CsBSe3 (P21/c): calculated and measured properties

Volume
- calculated, PET-OMAD-S (machine-learned potential): 28.21 Å³/atom
- calculated, r²SCAN+rVV10: 28.22 Å³/atom
- calculated, DFT-PBEsol: 28.08 Å³/atom
- calculated, MACE-MPA-0+D3(BJ) (machine-learned potential): 28.24 Å³/atom
- calculated, DFT-r2SCAN: 29.75 Å³/atom
- calculated, SevenNet-0 (machine-learned potential): 31.24 Å³/atom
- calculated, DFT-PBE: 30.93 Å³/atom
- calculated, AM05: 30.23 Å³/atom
- calculated, PET-OMat-S+D3(BJ) (machine-learned potential): 28.39 Å³/atom
- expt.: 28.56 Å³/atom (diffraction)